At the HSE12 level, a neutral copper-on-antimony antisite in EuCuSb [P63/mmc] (24-atom simulation cell) shows a degree of spin polarisation around EF of 48.11 %, a total spin magnetic moment of the cell of 56.85 μB and a highest spin magnetic moment among all atomic sites of 6.993 μB.

At the SCAN+rVV10 level, the (10-10) surface of Mg3Y3PtSi2 [P-62m] (12.4 Å film) shows a mean density of states in a window of roughly ±0.2 eV centred on EF of 0.414 states/eV per atom.

According to DFT-HSE06, a two-dimensional (2D) nanosheet of SnGeIn4Te8 [C2/m] (2L) has a computed Eg^dir of 0.857 eV.

According to TPSS, the (110) surface of Al2AsBi [I-42d] (8.5 Å film) (remark: doubtful: it includes the strain energy of another functional's geometry) has a surface energy γ of 0.50 J/m^2.

According to DFT-PBEsol, CaCo2B2N [I4/mmm] has a S-wave velocity of the polycrystalline material of 4.072 km s⁻¹ and a Debye characteristic temperature from elastic data of 626.4 K.

According to DFT-r2SCAN, a (100) slab of Ti2Pt [I4/mmm] (t_film = 9.4 Å) has a surface energy γ of 2.38 J/m^2.

At the SOGGA level, Pt5S3Se5Te2 [P3m1] shows a mean density of states in a window of roughly ±0.4 eV centred on EF of 0.287 states/eV per atom.

At the DFT-PBEsol level, a film, in (100) orientation, of Ca3Mg2Zn2 (~11 Å thick, indexed on the ordered crystal's axes) shows an E_vac − EF of 3.22 eV.

At the DFT-HSE06 level, a (001) slab of LaNi4In6 [I-42m] (t_film = 9.5 Å) shows an E_vac − EF of 4.27 eV.

According to DFT-HSE06, a (100) slab of Fr2AgAuCl6 [I4/mmm] (t_film = 7.2 Å) has a computed Eg^dir of 2.662 eV.

According to DFT-r2SCAN, AgTlO2 [R-3m] has a lattice parameter a of 3.427 Å, a c of 19.20 Å, a ρ of 8.782 g/cm^3, an average nearest-neighbor distance ⟨dNN⟩ of 2.123 Å and a minimum interatomic distance of 2.071 Å. Experiment gives it a = 3.568, c = 18.818 Å (3-layer polytype, powder).

According to PBEsol+DMFT, the (100) surface of Mn2Fe3Ni2 [C2/m] (14.8 Å film) (remark: not the ground state) has a largest screened d-shell local moment in the paramagnetic phase of 2.321 μB and a maximum equal-time d-shell moment of 2.899 μB.

At the DFT (LDA) level, Fe2Ir3RhPt3 [Cm] (remark: not the ground state) shows a mean density of states in a window of roughly ±0.4 eV centred on EF of 1.209 states/eV per atom, a degree of spin polarisation around EF of 2.56 % and a highest spin magnetic moment among all atomic sites of 2.497 μB.

At the DFT (LDA) level, In5GaSe3S3 [P3m1] shows a computed largest eigenvalue gap in the neighborhood of the Fermi level of 0.454 eV and a computed energy separation between the highest filled and lowest empty states of 0.454 eV.

According to DFT-r2SCAN, boron substituting for carbon in V3Al2C [P4132] (doped with 12.5% boron) has a mean density of states in a window of roughly ±0.4 eV centred on EF of 0.487 states/eV per atom.

At the rev-vdW-DF2 level, a (111) slab of BaBi3 [Pm-3m] (t_film = 11.7 Å) shows a mean density of states in a window of roughly ±0.2 eV centred on EF of 0.612 states/eV per atom.